DFT results

1. orthorhombic CO2 [Pbcn], (100) in-plane biaxial strain of -2.25%, no out-of-plane cell relaxation: rVV10 (remark: without LO-TO splitting) highest Γ-point phonon frequency 2312 1/cm [experiment: CO2 (alpha-CO2 (cubic), Pa-3): highest zone-centre phonon 2344 cm⁻¹ (film, 65 K, infrared transmission spectroscopy)]
2. tetragonal TiMo8 [I4/mmm]: EAM (force field) (remark: without LO-TO splitting) highest Γ-point phonon frequency 280 1/cm
3. trigonal SrAg2SeTe [P3m1]: rev-vdW-DF2 (remark: without LO-TO splitting) highest Γ-point phonon frequency 147 1/cm
4. Sc2MnGa [P4/mmm]: MACE-MPA-0 (machine-learned potential) (remark: without LO-TO splitting) highest Γ-point phonon frequency 192 1/cm
5. trigonal TiAuB [P-3m1]: MACE-MPA-0 (machine-learned potential) (remark: without LO-TO splitting) highest Γ-point phonon frequency 762 1/cm
6. orthorhombic AgCu3 [Pmmn]: PET-OMAD-S (machine-learned potential) (remark: without LO-TO splitting) highest Γ-point phonon frequency 246 1/cm
7. tetragonal ordered Hg0.2Zn0.8S0.6Se0.4 [I-4m2]: PET-MAD-S 1.6 (machine-learned potential) (remark: without LO-TO splitting) highest Γ-point phonon frequency 309 1/cm
8. tetragonal TaRuCo2 [P4/mmm]: BEEF-vdW (remark: without LO-TO splitting) highest Γ-point phonon frequency 236 1/cm
9. rhombohedral Ta5C4N [R-3m]: PET-OMat-S (machine-learned potential) (remark: without LO-TO splitting) highest Γ-point phonon frequency 644 1/cm
10. hexagonal Sc5Al3C [P6_3/mcm]: PET-OMAD-S (machine-learned potential) (remark: without LO-TO splitting) highest Γ-point phonon frequency 615 1/cm
11. tetragonal Na3TaO4 [I-42m]: MACE-MPA-0 (machine-learned potential) (remark: without LO-TO splitting) highest Γ-point phonon frequency 790 1/cm
12. hexagonal Sc2PBi [P6_3/mmc]: DFT-HSE06 (remark: without LO-TO splitting) highest Γ-point phonon frequency 298 1/cm
13. YAg5 [C2/m]: SevenNet-0 (machine-learned potential) (remark: without LO-TO splitting) highest Γ-point phonon frequency 158 1/cm
14. monoclinic ordered CdS0.75Te0.25 [Pm]: Stillinger-Weber (force field) (remark: without LO-TO splitting) highest Γ-point phonon frequency 372 1/cm
15. MnPtCoAl [F-43m]: DFT-HSE06 (remark: without LO-TO splitting) highest Γ-point phonon frequency 291 1/cm
16. rhombohedral CsBiTe2 [R3m]: DFT (LDA) (remark: without LO-TO splitting) highest Γ-point phonon frequency 129 1/cm
17. tetragonal V2RhPt [P4/mmm]: DFT-PBEsol (remark: without LO-TO splitting) highest Γ-point phonon frequency 309 1/cm
18. hexagonal Pt2PbSi2 [P6_3/mmc]: MACE-MPA-0 (machine-learned potential) (remark: without LO-TO splitting) highest Γ-point phonon frequency 297 1/cm
19. rhombohedral Pb7S5SeTe [R3m]: MACE-MPA-0 (machine-learned potential) (remark: without LO-TO splitting) highest Γ-point phonon frequency 260 1/cm
20. tetragonal Sc2FeTl4Sn2 [I4/mmm]: MACE-MPA-0 (machine-learned potential) (remark: without LO-TO splitting) highest Γ-point phonon frequency 159 1/cm
21. tetragonal YHf4Mn5 [P4/mmm]: PET-OMat-S (machine-learned potential) (remark: without LO-TO splitting) highest Γ-point phonon frequency 194 1/cm
22. orthorhombic ordered Cs0.75Na0.25Te [Immm]: PET-OMAD-S (machine-learned potential) (remark: without LO-TO splitting) highest Γ-point phonon frequency 214 1/cm
23. rhombohedral COSe [R3m], (10-10) in-plane biaxial strain of +4.5%, no out-of-plane cell relaxation: DFT (LDA) (remark: without LO-TO splitting) highest Γ-point phonon frequency 1989 1/cm
24. Pb3Te4 [C2/m]: DFT-HSE06 (remark: without LO-TO splitting) highest Γ-point phonon frequency 182 1/cm
25. monoclinic TiSn2S5Se [Cm]: PET-OMat-S+D3(BJ) (machine-learned potential) (remark: without LO-TO splitting) highest Γ-point phonon frequency 342 1/cm
26. orthorhombic C5H5NO3 [Pnma], at a pressure of 4 GPa: r²SCAN+D3(BJ) (remark: without LO-TO splitting) highest Γ-point phonon frequency 3243 1/cm
27. C4H16Cl4FeN2 [P21/c], at 1.5 GPa: rVV10 (remark: without LO-TO splitting) highest Γ-point phonon frequency 3226 1/cm
28. tetragonal Y6Co4AgAu [I4/mmm]: DFT-r2SCAN (remark: doubtful; without LO-TO splitting) highest Γ-point phonon frequency 183 1/cm
29. trigonal CaYPd2Sn2 [P-3m1]: DFT-HSE06 (remark: without LO-TO splitting) highest Γ-point phonon frequency 196 1/cm
30. orthorhombic TlGaTe2 [Ama2]: PET-MAD-S 1.6 (machine-learned potential) (remark: without LO-TO splitting) highest Γ-point phonon frequency 246 1/cm
31. orthorhombic Mg4La2PtAg [Amm2]: PET-OMAD-S (machine-learned potential) (remark: without LO-TO splitting) highest Γ-point phonon frequency 252 1/cm
32. monoclinic PdNi5 [C2/m]: EAM (force field) (remark: without LO-TO splitting) highest Γ-point phonon frequency 297 1/cm